DFT results

Formula  Symmetry  System  Method  Remark  Volume [A^3/atom]  expt.
C<sub>13</sub>H<sub>16</sub>Ru  P-1  at p = 8 GPa  r²SCAN+D3(BJ)  -  6.5  C13H16Ru (P-1) at ambient pressure: volume 8.54 Å³/atom (100 K, diffraction)
Hf<sub>2</sub>ZrCo  Cmc2<sub>1</sub>  uniaxially strained by -2.4% along [100]  HISS  -  19.4  -
Pd<sub>3</sub>Au<sub>2</sub>Ga<sub>2</sub>  C2/m  uniaxially strained by -3% along [001]  HSE12s  doubtful: the cells may differ in a second way, such as a distortion that only some of them made, so their differences needn't come from the stated change  15.9  -
Co<sub>5</sub>AgCu  I4mm  -  EAM (force field)  -  12.2  -